Calculated properties

## Fe2SrSe6 (P-31m), external pressure of 1.5 GPa
PBEsol results
remark: doubtful: the cells may differ in a second way, such as a distortion that only some of them made, so their differences needn't come from the stated change
volume: 21 Å³/atom

## C4H9NO4Se (Pc), under biaxial strain of -0.8% in the (001) plane
rVV10 results
volume: 10 Å³/atom

## ordered Zr0.5Ti1.5N (Imma)
SevenNet-l3i5 (machine-learned potential) results
volume: 13 Å³/atom

## NiMo2Nb (R-3m)
r2SCAN+rVV10 results
volume: 15 Å³/atom

## EuSrTi2O6 (I-42m)
mBEEF results
volume: 12 Å³/atom

## NaRbPo (P4/nmm)
vdW-DF-cx results
volume: 40 Å³/atom

## NiK2Cl5 (I4mm)
r2SCAN results
volume: 27 Å³/atom

## ordered In0.75Al0.25As (R-3m)
PET-OMat-S (machine-learned potential) results
volume: 22 Å³/atom

## Bi2MnSr (I-4m2), external pressure of 3 GPa
r2SCANh results
volume: 29 Å³/atom
experimental value: Bi2MnSr (I4/mmm) at ambient pressure: volume = 30.32 Å³/atom (diffraction)

## Ag5ZnLa4 (Amm2)
r2SCAN+SOC results
volume: 26 Å³/atom

## PtPdCaGe2 (I-4m2)
AM05 results
volume: 18 Å³/atom

## Sr3V2Se7 (I4/mmm), at 4.5 GPa
PBEsol results
volume: 23 Å³/atom

## RhAuCs2F6 (Fm-3m)
LDA+U results
volume: 16 Å³/atom

## Nb (niobium) (Im-3m)
PET-OMat-S (machine-learned potential) results
volume: 18 Å³/atom
experimental value: volume = 17.98 Å³/atom (diffraction)

## SnSc2CdO6 (R3)
PBEsol results
volume: 12 Å³/atom

## CN2OSe2 (P212121), external pressure of 4 GPa
PET-OMat-S+D3(BJ) (machine-learned potential) results
remark: doubtful: it relaxed to a cell whose proportions differ from the given one's by over 8%
volume: 15 Å³/atom

## SnHgK2S2Te2 (Fmm2)
PET-MAD-S 1.6 (machine-learned potential) results
volume: 37 Å³/atom

## CaMnAl6 (P4/mmm)
LDA results
volume: 18 Å³/atom

## SnHgAs2 (Cm)
SevenNet-0 (machine-learned potential) results
volume: 30 Å³/atom

## C6H14O5 (C2), external pressure of 3 GPa
rVV10 results
volume: 7 Å³/atom
experimental value: C6H14O5 (C2) at ambient pressure: volume = 7.92 Å³/atom (296 K, diffraction)

## Fe3Ta2Zr (P4/mmm)
PET-OMat-S (machine-learned potential) results
volume: 15 Å³/atom

## Sc4InC2Pb (P-6m2)
PBEsol results
volume: 18 Å³/atom

## C20H10F8O4 (P-1)
SevenNet-l3i5+D3(BJ) (machine-learned potential) results
volume: 10 Å³/atom
experimental value: volume = 11.25 Å³/atom (203 K, diffraction)

## Cd2Hg3S2Te3 (Imm2)
PBEsol results
volume: 24 Å³/atom

## post-perovskite Fe2O3 (Cmcm), +1.2% biaxial strain in the (010) plane
r2SCAN results
volume: 10 Å³/atom
experimental value: unstrained Fe2O3 (R-3c): volume = 10.04 Å³/atom (diffraction)

## TaBiBa2O6 (C2/m), uniaxial strain ∥ [010]: -4.5%
PET-OMat-S+D3(BJ) (machine-learned potential) results
volume: 16 Å³/atom

## BiNiNO (P4/nmm)
PET-OMat-S (machine-learned potential) results
volume: 15 Å³/atom

## Ca4Ti3O10 (I4/mmm)
HSE06 results
volume: 12 Å³/atom

## ordered Mo0.5W0.5Si2 (P4/nmm), under biaxial strain of +2% in the (001) plane
SevenNet-l3i5 (machine-learned potential) results
volume: 14 Å³/atom

## Al8Ir (I4/mmm), external pressure of 20 GPa
r2SCAN results
volume: 13 Å³/atom

## C2H6Br5SeTa (Cmc21), under biaxial strain of +0.8% in the (100) plane
r2SCAN+rVV10 results
volume: 20 Å³/atom

## Mn5Sn2Si (Cmmm)
PBEsol results
volume: 13 Å³/atom